DFT results

| Crystal | Space group | Case | Theory | Remark | Bulk resistivity at room temperature [μΩ·cm] | experiment |
|---|---|---|---|---|---|---|
| Zr4AsC2S | P-6m2 | - | PBEsol | - | 30.3 | - |
| WTiSiN | Pmm2 | - | PBEsol | - | 27.6 | - |
| TaIr2Cu | P4/mmm | - | PBEsol | - | 11.4 | - |
| CaMgAu2Si | I-4m2 | using the CaMgAu2Al cell parameters | PBEsol | - | 29.8 | - |
| Li3O | P-31m | - | r2SCAN | doubtful | 40.9 | - |
| V6RhNi | Pm-3 | - | PBEsol | - | 71.0 | - |
| AlCu3 | Cmmm | using the NiCu3 cell parameters | r2SCAN | - | 3.7 | - |
| ScCdAg2 | P4mm | - | r2SCAN | - | 21.4 | - |
| LaHfAs2 | R-3m | - | PBEsol | - | 21.3 | - |
| BaNi2P4 | Immm | - | r2SCAN | - | 21.5 | - |
| RuPt | Pmma | - | PBEsol | - | 17.8 | - |
| Nb3Co | Pm-3n | - | PBEsol | - | 37.0 | - |
| Ta3MoGa2C2 | P3m1 | - | PBEsol | - | 24.7 | - |
| HfAuZn2 | F-43m | using the HfPdZn2 cell parameters | r2SCAN | - | 28.4 | - |
| AuPd | I41/amd | - | PBEsol | - | 3.8 | AuPd (alloy, Fm-3m): resistivity = 23.53 μΩ cm (293 K, recommended value from a critical evaluation of measurements) |
| LaAuGa6 | P4/mmm | - | PBEsol | - | 19.6 | - |